Simulation summary

We ran PBE on orthorhombic Fe2MnNiB2 [Fmm2, #42] and found that its density of states N(E) averaged over approximately E_F ± 0.2 eV is 0.607 states/eV per atom, its spin polarization P close to the Fermi level is 8.66 % and its largest local magnetic moment (spin contribution) is 2.192 μ_B.
When a sheet of InBr is calculated with PBE, the electron affinity χ is 2.64 eV.
When an atomically thin sheet of W2SSe3 (uniaxially strained in-plane by +3%, normal to a shortest lattice vector, remaining dimensions unchanged) is calculated with PBE (remark: doubtful), the electron affinity χ is 3.72 eV.
When an atomically thin sheet of InS is calculated with r2SCAN, the a is 3.918 Å, the unit-cell edge length b is 11.01 Å, the mean NN distance is 2.528 Å, the z_max − z_min of the atomic positions is 3.098 Å, the min. S–1NN distance is 2.528 Å and the longest S bond length in the first coordination shell is 2.584 Å.
We ran r2SCAN on orthorhombic Zn2Cd4SeTe5 [Pmm2, #25] (+2.4% biaxial strain parallel to (010), zero out-of-plane strain) and found that its mean NN distance is 2.751 Å, its min. Cd–1NN distance is 2.719 Å and its longest Cd bond length in the first coordination shell is 2.873 Å.
When orthorhombic Mg2SnTiO6 [Pmm2, #25] is calculated with SevenNet-l3i5+D3(BJ) (machine-learned potential), the formation energy from the elements is -2.28 eV/atom.
We ran PBE+D3(BJ) on tetragonal MgSnO2 [P4mm, #99] (remark: doubtful) and found that its cell volume per atom is 17.1 A^3/atom.
We ran PBEsol on Zr3N2O3 [Cmc21] (+2.25% biaxial strain in the (001) plane, other dimensions held) and found that its mean NN distance is 2.101 Å, its min. Zr–1NN distance is 2.042 Å and its longest Zr bond length in the first coordination shell is 2.527 Å.
We ran PBE on orthorhombic HfTiNb2N4 [Pmm2, #25] and found that its formation energy from the elements is -1.49 eV/atom.
When orthorhombic Gd3FeO6 [Cmc2_1, #36] is calculated with PBE+U, the formation energy from the elements is -3.33 eV/atom.
When hexagonal ZnTe [P6_3/mmc, #194] (at 1 gigapascals) is calculated with PBE, the density of states N(E) averaged over approximately E_F ± 0.2 eV is 0.255 states/eV per atom and the average v_F is 5.650 10⁵ m/s.
When vacancy-ordered double perovskite Cs2SnI6 (ε_[001] = -2%, uniaxial) is calculated with HSE06, the calculated band gap E_g is 0.69 eV.
We ran PBE on tetragonal NiHgPb4 [I422, #97] and found that its crystal density is 11.50 g cm⁻³, its mean NN distance is 3.026 Å, its a is 7.524 Å, its c-axis lattice parameter is 5.550 Å and its average Ni-site bond length (10 nearest neighbors) is 3.076 Å.
We ran PBEsol on tetragonal Ni3Al2 [P4/mmm, #123] (biaxial ε_∥ = +1.5%, (001) plane) (remark: doubtful) and found that its largest local magnetic moment (spin contribution) is 0.132 μ_B.
When tetragonal MoWS6 [P4mm, #99] is calculated with PBE (remark: doubtful), the c-axis lattice parameter is 6.525 Å.
When rhombohedral YAlO3 [R-3c, #167] (biaxial ε_∥ = +0.5%, (0001) plane) is calculated with PBEsol, the frequency of the lowest Γ-point optical mode (negative values denote imaginary frequencies) is 32.83 cm⁻¹.
We ran LDA on cubic NaLaSn2O6 [Fm-3m, #225] (at 2.5 gigapascals) and found that its m_e* is 0.24 m_e.
When Sn4Si3C [Pm] is calculated with rev-vdW-DF2, the density of states N(E) averaged over approximately E_F ± 0.2 eV is 0.297 states/eV per atom, the Hill-averaged shear modulus G_H is 22.22 GPa and the E_VRH is 58.18 GPa.
We ran PBEsol on Pb6CdSe7 [R-3m] and found that its crystal density is 8.248 g cm⁻³, its mean NN distance is 3.002 Å, its a is 4.269 Å, its c-axis lattice parameter is 73.03 Å and its average Cd-site bond length (6 nearest neighbors) is 2.866 Å.
Experimentally, CdTe (P63mc) has a band gap of 1.47 eV (film, UV-Vis absorption). When wurtzite CdTe [P63mc] is calculated with HSE06, the calculated lowest direct band-gap energy E_dir is 1.421 eV.
When rhombohedral Mn2HfTiO6 [R3, #146] (biaxial ε_∥ = -0.5%, (0001) plane) is calculated with PBEsol, the largest local magnetic moment (spin contribution) is 4.467 μ_B.
We ran PBEsol on monoclinic MgCdZnO3 [Cm, #8] (ε_[001] = +1%, uniaxial) and found that its cell volume per atom is 13.2 A^3/atom.
When cubic GeO2 [Pa-3, #205] (at 3 gigapascals) is calculated with rigid-ion Morse (force field), the frequency of the lowest Γ-point optical mode (negative values denote imaginary frequencies) is 179.6 cm⁻¹.
Measurements on LiHS (phase not stated) find a formation enthalpy of -254.4 kJ/mol, or -0.8789 eV/atom. When LiHS [Pmc21] is calculated with PBE, the formation energy from the elements is -0.78 eV/atom.